Simulation summary

Calculations on CoAgCuAl5 in P3m1, no. 156 with PBEsol yield a volume of 15 Å³/atom.

With optPBE-vdW, we obtain for NiSi (nickel monosilicide) in Pmmn, no. 59 ([001], [010] shear strain component = +1.12%) a calculated band gap of 0.0 eV. In experiments on unstrained NiSi (Pnma), the band gap is 0 eV (a metal, no gap).

With HSE12s, we obtain for RbYBiH in R3m a calculated band gap of 2.3 eV.

With rMS-RPBEl, we obtain for Mg2Sc3MnS8 in R-3m a net moment of 0.3 μB/atom.